Computed values

formula; symmetry; method; result; observed
CuSi2P3; Cc, monoclinic; hybrid DFT (HSE06); computed minimum direct band gap 0.98 eV; -
Ca3PN; Pm-3m, cubic; hybrid DFT (HSE06); computed minimum direct band gap 1.63 eV; -
β-KrF2; P42/mnm; hybrid DFT (HSE06); computed minimum direct band gap 5.11 eV; -
La2Zr2O7; Fd-3m; hybrid DFT (HSE06); "computed minimum direct band gap 5.60 eV; computed energy gap including spin-orbit interaction 5.58 eV"; -
GaAl3N4; Pmn21; hybrid DFT (HSE06); "computed minimum direct band gap 4.98 eV; D_calc 4.04 g/cm3; formation energy with respect to competing phases 2 meV/atom"; GaAl3N4 (alloy, P63mc): band gap 5.2 eV (film, doped, 295 K, photoluminescence)
Ca9Sn3O2; P-3m1; hybrid DFT (HSE06); computed minimum direct band gap 0.63 eV; -
Lu4As2O9; P1; r2SCANh; "computed minimum direct band gap 4.06 eV; computed energy gap including spin-orbit interaction 3.76 eV; D_calc 6.92 g/cm3; formation energy with respect to competing phases 189 meV/atom"; -
RbKSn2O3 (rubidium potassium tin oxide); R-3m, rhombohedral; r2SCAN+rVV10; computed minimum direct band gap 1.28 eV; -
Sb2TeS2; R-3m, rhombohedral; hybrid DFT (HSE06); computed minimum direct band gap 1.26 eV; -
Ba3MnNb2O9 (barium manganese niobium oxide); P-3m1, trigonal; hybrid DFT (HSE06); "computed minimum direct band gap 2.98 eV; computed energy gap including spin-orbit interaction 2.86 eV"; -
KNaNbOF5; P4/nmm, tetragonal; hybrid DFT (HSE06); "computed minimum direct band gap 6.50 eV; computed energy gap including spin-orbit interaction 6.49 eV"; -
Sc2ZrO5 (scandium zirconium oxide); Pnma, orthorhombic; hybrid DFT (HSE06); computed minimum direct band gap 4.40 eV; -